Zn5S2Se2Te [I-4m2, no. 119] by DFT (LDA) (remark: without LO-TO splitting) -> highest zone-center phonon frequency 313 cm-1
ZrTi3Si4 [P2_1/m, no. 11], uniaxial strain ∥ [010]: +0.75% by DFT-r2SCAN -> volume 15.6 Å³/atom
wurtzite carborundum, under biaxial strain of -2% in the (11-20) plane by MEAM (force field) -> energy relative to the unstrained cell 13.81 meV/atom, mean in-plane stress, positive in tension -10.86 GPa
MnPtAgAl [F-43m, no. 216] by MACE-MPA-0 (machine-learned potential) -> volume 15.4 Å³/atom
AsTaO4 [Cmmm, no. 65], initial space group Cmmm by DFT-PBE -> computed smallest direct gap 1.224 eV
Ta2Nb3P5 [P-6m2, no. 187] by DFT-PBEsol -> formation energy -1.07 eV/atom
CsSnBrI2 perovskite [P4/mmm, no. 123], under biaxial strain of +1.5% in the (001) plane by GW (G0W0 from LDA) -> computed smallest direct gap 1.030 eV; vs measured: CsSnBrI2 (alloy, Pm-3m): band gap 1.37 eV (film, optical absorption onset)
MnCo2B [Pnma, no. 62] by DFT-PBEsol -> formation energy -0.27 eV/atom